SrTiO₃ [R3̄c] by evGW0 from r2SCAN => minimum direct band gap (evGW0) 4.08 eV; vs lab value: SrTiO3 (Pm-3m): smallest direct gap = 3.85 eV (spectroscopic ellipsometry at room temperature)
WS2: monolayer WS2 with 3 S removed, structure 5819f9 by PBEsol => energy relative to the starting structure 0.15 eV